| Formula | Space group | Case | Functional | Remark | Net magnetic moment [μB/atom] | lab value |
|---|---|---|---|---|---|---|
| EuPtGe3 | I4mm, #107 | [100], [001] shear strain component = +0.75% | DFT-r2SCAN | - | 1.36 | unstrained EuPtGe3 (BaNiSn3-type tetragonal, I4mm): saturation moment per atom 1.3 μB (single crystal, in a saturating field, 1.85 K, magnetisation) |
| Mn4SnSe8 | R-3m | spins ferromagnetic | DFT-HSE06 | - | 1.08 | - |
| CaNiO | P42/mmc, #131 | same cell size and shape as CaNiN | r2SCAN+rVV10 | - | 0.00 | - |
| Pt6Mn5Fe | C2/m | on the lattice of Ni6Mn5Fe | DFT-PBEsol | doubtful | 0.11 | - |
| TiVS2Se2 | P-3m1, #164 | same cell size and shape as HfVS2Se2 | DFT-HSE06 | - | 0.17 | - |
| RuCo5Cu2 | Immm, #71 | [001], [100] shear strain component = +4.5% | DFT (LDA) | - | 0.97 | - |
| UNiGa | P-62m, #189 | - | DFT-r2SCAN | - | 0.73 | saturation moment per atom 0.433 μB (single crystal, along c) |
| K3CrO8 | I-42m, #121 | - | DFT-r2SCAN | - | 0.08 | - |
| Ti2Mn2Co2AlGe | P-4m2, #115 | same cell size and shape as Ti2Mn2Ir2AlGe | DFT-PBEsol | - | 0.11 | - |
| tetragonal ZnV2O4 | - | biaxially strained by +3% in the (100) plane, cell otherwise fixed | BEEF-vdW | - | 0.00 | - |
| TaCo6Cu | P4/mmm, #123 | uniaxial [001] strain of +3%, laterally clamped | DFT-PBEsol | - | 0.92 | - |
| NdBi2O4Cl | P4/mmm, #123 | - | DFT-r2SCAN | - | 0.38 | - |
| Eu2BiSb2 | Immm, #71 | external pressure of 0.5 GPa | DFT-PBEsol | - | 2.72 | - |
| MgFeCu2N | P4/mmm, #123 | - | DFT-PBEsol | - | 0.00 | - |
| TiFe3Al2 | P4/mmm, #123 | biaxially strained by -3.6% in the (001) plane, cell otherwise fixed | AM05 | - | 0.20 | - |
| Fe3Pt | P4/mmm, #123 | - | DFT-r2SCAN | - | 2.29 | Fe0.75Pt0.25 (Pm-3m): saturation moment per atom 2.15 μB |
| Sc2CrPd9 | P4/mmm, #123 | - | DFT-r2SCAN | - | 0.26 | - |
| Gd2Mn2O7 | C2/m, #12 | same cell size and shape as Gd2Ti2O7 | DFT-r2SCAN | - | 1.82 | - |
| cubic BaFeO3 | - | [111] axis strained uniaxially by -2.4% | DFT-PBEsol | - | 0.70 | unstrained BaFeO3 (cubic perovskite, Pm-3m): saturation moment per atom 0.7 μB (powder, in a saturating field, magnetisation) |
| NaSr2Fe2N3 | C2/c, #15 | [100] axis strained uniaxially by -1.5% | DFT-HSE06 | - | 0.00 | - |
| MnCo2Pb | Fm-3m | - | DFT-PBEsol | - | 1.27 | - |
| RbCrI3 | C2/m, #12 | alternating spin-up and spin-down (001) planes | WC | - | 0.00 | - |
| MnPd3Au4 | Immm, #71 | - | BEEF-vdW | - | 0.58 | - |
| Mn2Au3 | I4/mmm, #139 | biaxially strained by +3% in the (001) plane | rSCAN | - | 1.72 | - |